Simulation summary

With optB88-vdW, we obtain for the Ti<sub>2</sub>CN(11-20) surface (P-3m1) (t<sub>film</sub> = 9.0 Å) an electronic density of states near the Fermi level (within about 0.2 eV) of 0.610 states/eV per atom.
Calculations on GaSn (I-4m2) with PBE yield a V/N of 24 Å^3/atom.
With r²SCAN, we obtain for a neutral Sn vacancy in Au<sub>5</sub>CuSn<sub>6</sub> (R-3) (24-atom supercell) an average outward movement of the atoms coordinating the defect site of -0.003 Å and a largest displacement magnitude among host-lattice atoms of 0.114 Å.
Calculations on the (100) surface of rutile WO2 (P42/mnm) (7.4 Å film) with LDA yield an electronic density of states near the Fermi level (within about 0.2 eV) of 0.368 states/eV per atom.
Calculations on a neutral Si-on-Ge antisite (site 1 of 3) in Ge3Si (P-1) (32-atom cell, Ge-rich) with r2SCAN+D3(BJ) (remark: doubtful: it includes the strain energy of another functional's geometry) yield a formation energy E<sub>f</sub> of -0.1 eV.
Calculations on Zr on the Nb site (site 1 of 2) in HfNbAlC (P-6m2) (x_Zr = 25%) with AM05 yield an electronic density of states near the Fermi level (within about 0.4 eV) of 0.341 states/eV per atom.
With PBE, we obtain for Ag<sub>3</sub>AuCd<sub>4</sub>Sb<sub>4</sub> (P-43m) a density of 8.102 g/cm^3, a mean NN distance of 2.890 Å, an a of 6.684 Å, a mean interatomic distance between gold and its 8 nearest neighbouring atoms of 2.896 Å and a mean interatomic distance between silver and its 8 nearest neighbouring atoms of 2.894 Å.
Calculations on As on the Si site (next to 4 Pd and 2 Pt) in PtPdSi<sub>2</sub> (P4mm) (substitution level 1/16) with r²SCAN yield an electronic density of states near the Fermi level (within about 0.4 eV) of 0.246 states/eV per atom.
With PBEsol, we obtain for the (11-20) surface of Au6Cu (R-3m) (5.8 Å film) (remark: doubtful: it includes the strain energy of another functional's geometry) a specific surface energy of 1.5 J m-2.
With PBE, we obtain for Sr<sub>3</sub>CrN<sub>3</sub> (P6<sub>3</sub>/m) a heat of formation of -0.9 eV atom⁻¹.
With PBEsol, we obtain for a neutral Ag vacancy (next to 8 Ag and 5 Cu) in Ag2Cu2Al (I4mm) (25-atom cell) an electronic density of states near the Fermi level (within about 0.4 eV) of 0.277 states/eV per atom.
With r²SCAN, we obtain for the columbite titanium(IV) oxide(010) surface (t<sub>film</sub> = 5.6 Å) a theoretical E<sub>gap</sub> of 3.1 eV. When TiO2 (Pbcn) is measured, the optical gap is 3.18 eV (nanostructure, roughly, taken as an indirect gap, at an unstated temperature, by EELS and diffuse reflectance, on a nanocrystalline powder).
With RPBE, we obtain for the ordered PbS<sub>0.8</sub>Se<sub>0.2</sub>(010) surface (C2/m) (t<sub>film</sub> = 8.6 Å) an EA of 3.1 eV.
With PBEsol, we obtain for Sc5InY2N8 (Pm) a m<sub>h</sub>* (harmonic average over directions) of 0.426 m_0 and an energy of mixing ΔE<sub>mix</sub> (reference states: Sc<sub>3</sub>YN<sub>4</sub> and In<sub>3</sub>YN<sub>4</sub>, both in space group P21/m) of 16.80 meV/atom.
With PBE, we obtain for the neutral point defect V(Ti) (6-fold site) in Ti4BNS2 (P-3m1, #164) (32-atom cell, from the pure elements) (remark: doubtful: it includes the strain energy of another functional's geometry) a formation energy E<sub>f</sub> of 5.3 eV.
With SevenNet-0+D3(BJ) (machine-learned potential), we obtain for alpha-PbO2-type germanium oxide a heat of formation of -1.7 eV atom⁻¹. When GeO2 (phase not stated) is measured, the formation enthalpy is -131.7 kcal/mol (298 K).
With PBE, we obtain for ordered Ge<sub>0.5</sub>Sn<sub>0.5</sub>O<sub>2</sub> (P2<sub>1</sub>/c) an a of 5.539 Å, a cell parameter along the b axis of 4.692 Å and a lattice constant c of 5.553 Å.
With LDA, we obtain for SnSiC2 (P3m1) a theoretical largest energy gap near the Fermi level of 1.147 eV and a theoretical E<sub>LUMO</sub> − E<sub>HOMO</sub> of 1.147 eV.
Calculations on a neutral P interstitial in Al3P2As (P3m1) (under -1.2% of biaxial strain in the (0001) plane ({111} on the underlying cubic axes), 24-atom cell, from the pure elements) with PBEsol yield a formation energy E<sub>f</sub> of 3.2 eV.
With PBE, we obtain for the (001) surface of PtSn4 (Ccce) (13.1 Å film) a vacuum work function of 4.2 eV. In experiments on PtSn4 (orthorhombic PtSn4, Ccce), the work function is 4.7 eV (film, (010) face, photoemission secondary electron cut-off).
Calculations on a sheet of ordered W<sub>0.5</sub>Mo<sub>0.5</sub>O<sub>2</sub> (Cm) (number of layers: 2) with HSEsol yield an EA of 5.5 eV.
Calculations on ordered W<sub>0.5</sub>Mo<sub>0.5</sub>Se<sub>1.5</sub>Te<sub>0.5</sub> (Pmn2<sub>1</sub>) with PET-OMat-S+D3(BJ) (machine-learned potential) yield a Voigt–Reuss–Hill shear modulus of 35.14 GPa, a VRH-averaged elastic modulus E of 87.39 GPa and a VRH Poisson's ratio of 0.244.
With r²SCAN, we obtain for Cd on the Ga site (site 3 of 3) in Ga<sub>3</sub>Al<sub>4</sub>P<sub>7</sub> (R3m) (substitution level 1/9) an a of 3.876 Å, a lattice constant c of 66.61 Å, a mean dopant-site bond length (CN = 4) of 2.519 Å and a volumetric strain based on volume per atom of 0.980 %.
Calculations on a sheet of WSSe (P-3m1) (layer number N = 1) with PBE+D3(BJ) yield a theoretical E<sub>gap</sub> of 1.8 eV. In experiments on WSSe (P3m1), the optical gap is 1.89 eV (film, 1 layer, 4 K, reflectance contrast and photoluminescence).